Simulation summary

At the GGA-PBEsol level, Ti3Cu (Pm-3m) (remark: without LO-TO splitting) shows a highest-frequency Γ mode without LO–TO splitting of 275 1/cm.
At the SG4 level, Ag7Cu (Fm-3m) (remark: without LO-TO splitting) shows a highest-frequency Γ mode without LO–TO splitting of 197 1/cm.
According to SevenNet-l3i5 (machine-learned potential), Pb4SiGe3 (R3m) (remark: doubtful: it relaxed to a cell whose proportions differ from the given one's by over 8%; without LO-TO splitting) has a highest-frequency Γ mode without LO–TO splitting of 318 1/cm.
According to SevenNet-0 (machine-learned potential), Ca3In2O6 (I4/mmm) (remark: without LO-TO splitting) has a highest-frequency Γ mode without LO–TO splitting of 646 1/cm.
At the PET-OMAD-S+D3(BJ) (machine-learned potential) level, Ba2Sr2TiGeS8 (Pm) (remark: without LO-TO splitting) shows a highest-frequency Γ mode without LO–TO splitting of 475 1/cm.
According to MACE-MPA-0+D3(BJ) (machine-learned potential), SrCaAs4O8 (Cm) (remark: without LO-TO splitting) has a highest-frequency Γ mode without LO–TO splitting of 759 1/cm.
According to PET-OMat-S (machine-learned potential), Pd4Ni3Sn2 (C2/m) (remark: without LO-TO splitting) has a highest-frequency Γ mode without LO–TO splitting of 208 1/cm.
According to GGA-PBEsol, RbLuO2 (R-3m) (remark: without LO-TO splitting) has a highest-frequency Γ mode without LO–TO splitting of 485 1/cm.
At the LDA level, zinc cyanamide (ZnCN2) (P63/mmc) (remark: without LO-TO splitting) shows a highest-frequency Γ mode without LO–TO splitting of 2268 1/cm.
According to GGA-PBEsol, Zr5W2 (R-3m) (remark: without LO-TO splitting) has a highest-frequency Γ mode without LO–TO splitting of 199 1/cm.
According to SevenNet-l3i5 (machine-learned potential), Y2ScAlO6 (R-3) (+1.6% uniaxial strain along [0001]) (remark: without LO-TO splitting) has a highest-frequency Γ mode without LO–TO splitting of 678 1/cm.
At the SevenNet-l3i5 (machine-learned potential) level, Zr6RuGa2 (P-62m) (remark: without LO-TO splitting) shows a highest-frequency Γ mode without LO–TO splitting of 183 1/cm.
According to PET-OMAD-S (machine-learned potential), Ga7N3As3Sb (Imm2) (remark: without LO-TO splitting) has a highest-frequency Γ mode without LO–TO splitting of 494 1/cm.
At the PET-OMAD-S (machine-learned potential) level, InGa3PNSb2 (Pmm2) (remark: without LO-TO splitting) shows a highest-frequency Γ mode without LO–TO splitting of 396 1/cm.
According to LDA, trigonal tellurium (P3221) (remark: without LO-TO splitting) has a highest-frequency Γ mode without LO–TO splitting of 122 1/cm. As measured, it has a highest zone-centre phonon of 141 cm⁻¹ (Raman at room temperature).
According to GGA-PBEsol, Pb3MgSe4 (I4/mmm) (remark: without LO-TO splitting) has a highest-frequency Γ mode without LO–TO splitting of 217 1/cm.